Computed values

HSE12s run on Al₃Ti₆CN₂ in C2/m (remark: without LO-TO splitting) finished: ω_max(Γ) = 716 cm⁻¹
DFT (r2SCAN) run on 2H-CuYO₂, biaxially strained by +1% in the (0001) plane (remark: without LO-TO splitting) finished: ω_max(Γ) = 732 cm⁻¹
hybrid DFT (HSE06) run on SnGe₂O₆ in Ima2, keeping the SnSi₂O₆ lattice (remark: without LO-TO splitting) finished: ω_max(Γ) = 1067 cm⁻¹
DFT (r2SCAN) run on Al₄ScN₅ in I4̄m2, uniaxial strain ∥ [100]: -1.5% (remark: without LO-TO splitting) finished: ω_max(Γ) = 852 cm⁻¹
DFT (PBEsol) run on YRbK₂I₆ in R3 (remark: without LO-TO splitting) finished: ω_max(Γ) = 159 cm⁻¹
hybrid DFT (HSE06) run on Ag₂LiSbS₄ in I4̄, uniaxial strain ∥ [110]: -1% (remark: without LO-TO splitting) finished: ω_max(Γ) = 369 cm⁻¹
DFT (PBEsol) run on ZnNi₆W in P4/mmm, biaxially strained by +1% in the (001) plane (remark: without LO-TO splitting) finished: ω_max(Γ) = 282 cm⁻¹
DFT (r2SCAN) run on Hg₂SeTe in P3m1, uniaxial strain ∥ [11̄00]: +2.25% (remark: without LO-TO splitting) finished: ω_max(Γ) = 167 cm⁻¹
DFT (PBEsol) run on PtCu₄Hf in F4̄3m (remark: without LO-TO splitting) finished: ω_max(Γ) = 362 cm⁻¹
DFT-LDA run on Cu₂BeGeS₄ in I4̄2m (remark: without LO-TO splitting) finished: ω_max(Γ) = 576 cm⁻¹
hybrid DFT (HSE06) run on Au₂Ti in I4/mmm (remark: without LO-TO splitting) finished: ω_max(Γ) = 222 cm⁻¹
DFT (r2SCAN) run on Tl₂YLaS₄ in P2/m, biaxially strained by +2.4% in the (001) plane (remark: without LO-TO splitting) finished: ω_max(Γ) = 259 cm⁻¹
DFT (r2SCAN) run on In₂ZnCu₂Se₅ in Cm (remark: without LO-TO splitting) finished: ω_max(Γ) = 232 cm⁻¹
DFT (PBEsol) run on SrZrTeO6 in P312 (remark: without LO-TO splitting) finished: ω_max(Γ) = 664 cm⁻¹
rVV10 run on BiAs₃S₂Te₄ in R3m (remark: without LO-TO splitting) finished: ω_max(Γ) = 220 cm⁻¹
DFT (PBEsol) run on TiHfWO₆ in P1 (remark: without LO-TO splitting) finished: ω_max(Γ) = 974 cm⁻¹
DFT (r2SCAN) run on MgCdSSe in Cm (remark: without LO-TO splitting) finished: ω_max(Γ) = 324 cm⁻¹
DFT (r2SCAN) run on Sn₂Pb₂SeTe₃ in R3m, biaxially strained by +1% in the (0001) plane (remark: doubtful: the cells may differ in a second way, such as a distortion that only some of them made, so their differences needn't come from the stated change; without LO-TO splitting) finished: ω_max(Γ) = 135 cm⁻¹
SOGGA run on In3Ga2P2Sb3 in R3m (remark: without LO-TO splitting) finished: ω_max(Γ) = 314 cm⁻¹
DFT (PBEsol) run on PtAu₂ in Immm, keeping the Rh₂Pt lattice (remark: without LO-TO splitting) finished: ω_max(Γ) = 205 cm⁻¹
DFT (PBEsol) run on MgCd3Sn2O8 in R-3m (remark: without LO-TO splitting) finished: ω_max(Γ) = 659 cm⁻¹
DFT-LDA run on wurtzite SiGe in P63mc, +2.4% shear strain between [11-20] and [0001] (remark: without LO-TO splitting) finished: ω_max(Γ) = 415 cm⁻¹ [lab value: Si0.5Ge0.5 (diamond-type random alloy, Fd-3m): highest zone-centre phonon = 490 cm⁻¹ (film, 300 K, Raman scattering)]
BEEF-vdW run on L12-ordered Pt₃Cr, biaxially strained by -1.5% in the (001) plane (remark: without LO-TO splitting) finished: ω_max(Γ) = 200 cm⁻¹
SevenNet-l3i5 (machine-learned potential) run on Mo₅Al in Cmmm (remark: without LO-TO splitting) finished: ω_max(Γ) = 265 cm⁻¹